First-principles data

Formula  Symmetry  System  Theory  Remark  Result  measured
orthorhombic Sn13C  Imm2  -  r2SCAN  -  formation energy 0.22 eV/atom  -
trigonal BaCaRu2O6  P3m1  -  r2SCAN  -  volume 14.1 Å³/atom  -
hexagonal YbCuGe  P63/mmc  -  PBEsol  doubtful  density of states within about 0.2 eV of the Fermi level 0.461 states/eV per atom  -
orthorhombic Cd3Be2Te5  Imm2  -  TASK  -  hole mass (harmonic mean over directions) 0.325 m_e  -
orthorhombic TaWAs2  Imm2  -  r2SCAN+SOC  -  volume 16.7 Å³/atom  -
orthorhombic Pt5Ni3  Cmmm  NSP calculation  r2SCAN  -  density of states within about 0.4 eV of the Fermi level 1.674 states/eV per atom  -
tetragonal CuZnHgBSe4  I-4  +1% strain along the [100] axis, no transverse cell relaxation  rSCAN  -  calculated smallest direct gap 0.507 eV  -
tetragonal CaPdSn6  P4/mmm  -  revTPSS  -  volume 27.2 Å³/atom  -
hexagonal HfSi2  P6222  -  r2SCAN+SOC  -  volume 16.0 Å³/atom  HfSi2 (Cmcm): volume 16.23 Å³/atom (diffraction)
tetragonal MnTe  I4/m  -  r2SCAN  doubtful: the cell is unstable against strain in DFT  bulk modulus 38 GPa  MnTe (P63/mmc): bulk modulus 54 GPa
monoclinic RaN2  C2/c  +1.5% (010) biaxial strain, out-of-plane dimension fixed  r2SCAN  -  mean distance to the nearest neighbour 1.737 Å; shortest distance from Ra to its first shell of neighbours 2.752 Å; longest distance from Ra to its first shell of neighbours 3.153 Å  -
orthorhombic LaPtSi2  Cmcm  -  SevenNet-0 (machine-learned potential)  -  volume 19.6 Å³/atom  -
RuPdSi  P4/nmm  -  MS-PBEl  doubtful: it relaxed to a cell whose proportions differ from the given one's by over 8%  formation energy -0.29 eV/atom  -
monoclinic Ir2Ag3Cu2  C2/m  -  MACE-MPA-0 (machine-learned potential)  -  formation energy 0.32 eV/atom  -
cubic BaSrAgSb  F-43m  -  LDA  doubtful: the gap is so narrow that the bands may be crossed or inverted  calculated band gap 0.08 eV  -
Ni  -  -  MEAM (force field)  -  volume 10.9 Å³/atom  volume 10.94 Å³/atom (293 K, diffraction)
tetragonal MnCo2Pt9  P4/mmm  -  r2SCAN  -  lattice constant a 3.879 Å; lattice constant c 11.68 Å; density 18.22 g/cm³; mean distance to the nearest neighbour 2.736 Å  -
nickeline (NiAs)  -  biaxially strained by +3% in the (10-10) plane  r2SCAN  without LO-TO splitting  highest zone-center phonon 248 cm-1  -
tetragonal LaRe2B2  I4/mmm  -  OFR2  -  density of states within about 0.2 eV of the Fermi level 0.478 states/eV per atom  -
tetragonal AuAlTiSe4  I-4  -  SevenNet-l3i5+D3(BJ) (machine-learned potential)  -  formation energy -0.62 eV/atom  -
cubic CoFe2Si  Fm-3m  -  HSE06  -  magnetic moment 1.75 μB/atom  saturation moment per atom 1.3 μB (polycrystal, 1.8 K, SQUID saturation magnetization)
orthorhombic CuAsTe3  Cmc21  -  LDA  -  volume 27.2 Å³/atom  -
IrSeBr  Pmmn  -  r2SCAN+D3(BJ)  -  longest distance from Se to its first shell of neighbours 2.497 Å  -
hexagonal HfPo  P63/mmc  -  HSE06  doubtful: it includes the strain energy of another functional's geometry  formation energy -0.25 eV/atom  -